Simulation summary

| Crystal | Symmetry | System | Functional | Remark | Result | expt. |
|---|---|---|---|---|---|---|
| Pd2CuGa | P4/mmm, #123 | - | HSE12s | without LO-TO splitting | highest zone-center phonon 220 cm-1 | - |
| BaCu4As2 | Cmmm, #65 | at a pressure of 5 GPa | DFT-PBEsol | - | volume 16.7 Å³/atom | BaCu4As2 (R-3m) at ambient pressure: volume = 18.09 Å³/atom (diffraction) |
| SrCu3O4 | Cmmm, #65 | - | TM | doubtful: it includes the strain energy of another functional's geometry | formation energy -1.15 eV/atom | - |
| MgPt3Ag2 | P-3m1 | - | DFT-PBEsol | - | formation energy -0.19 eV/atom | - |
| Sr2Zr3O8 | C2/m, #12 | - | DFT-PBEsol | - | electron effective mass 1.22 m_e | - |
| LaTeCl | P63mc | - | rev-vdW-DF2 | - | elastic constant C13 34.02 GPa; elastic constant C33 63.92 GPa; elastic constant C44 20.59 GPa; Poisson's ratio (Hill average) 0.327 | - |
| SnSi3O8 | Immm, #71 | in the SnGe3O8 lattice | revTPSS | - | calculated smallest direct gap 2.260 eV | - |
| La3YSc4Sb4 | I4mm, #107 | under +3.6% shear between [001] and [100] | PET-MAD-S 1.6 (machine-learned potential) | - | energy relative to the unstrained cell 3.057 meV/atom; shear stress 0.969 GPa | - |